As measured, unstrained K4ZnP2 (R-3m) has a volume of 34.53 Å³/atom (diffraction).
Task: estimate the DFT (PBE) result for rhombohedral K4ZnP2 (R-3m, no. 166) ((0001)-plane biaxial strain: +1%).
Answer: cell volume per atom 35.2 Å3/atom

Task: estimate the DFT (PBEsol) result for cubic TmNiBi (F-43m, no. 216).
Answer: cell volume per atom 21.8 Å3/atom

Q: What does PET-OMat-S (machine-learned potential) give for orthorhombic BaPbZnO3 (Imm2, no. 44) (P = 2.5 GPa)?
A: The cell volume per atom is 16.8 Å3/atom.

Task: estimate the MACE-MPA-0 (machine-learned potential) result for trigonal Sn3SeTe2 (P-3m1, no. 164) (P = 1 GPa).
Answer: cell volume per atom 30.2 Å3/atom